First-principles data

We ran HSE06@PBE on half-Heusler lithium zinc arsenide and found that its calculated E$_{gap}$ is 1.53 eV. Measurements on it find a band gap of 1.51 eV (300 K, optical absorption edge).

We ran DFT (PBEsol) on InNaSe$_{2}$ in R$\bar{3}$m, rhombohedral (under 4 GPa pressure) and found that its mean atomic volume is 22.0 Å³/atom. Experimentally, InNaSe2 (R-3m) at ambient pressure has a volume of 23.79 Å³/atom (diffraction).

When silver indium ditelluride chalcopyrite is calculated with DFT (PBEsol), the bulk modulus B is 44 GPa. Experiment gives it a bulk modulus of 34.01 GPa (powder).

We ran DFT (PBEsol) on SnSiO$_{4}$ in I$\bar{4}$, tetragonal (cell parameters taken from GeSiO$_{4}$) (remark: doubtful) and found that its hole effective mass (harmonic mean over directions) is 3.128 m_0.

We ran DFT (PBE) on Zr2TaSbN4 in P-6m2 (remark: doubtful: it includes the strain energy of another functional's geometry) and found that its formation energy is -1.01 eV/atom.

We ran DFT (r2SCAN) on Hf$_{2}$TaC$_{3}$ in P$\bar{3}$m1, trigonal and found that its bulk modulus B is 277 GPa.

When body-centered tetragonal indium metal (+1% equibiaxial strain in (001)) is calculated with PBEsol+SOC, the mean density of states in a window of roughly ±0.2 eV centred on E$_{F}$ is 0.444 states/eV per atom and the average Fermi velocity is 14.90 10⁵ m/s.

We ran DFT (r2SCAN) on MgSc in Pm$\bar{3}$m, cubic (cell parameters taken from ScAg) and found that its λ is 0.334 and its electron mean free path (EMFP) at room temperature is 4.713 nm.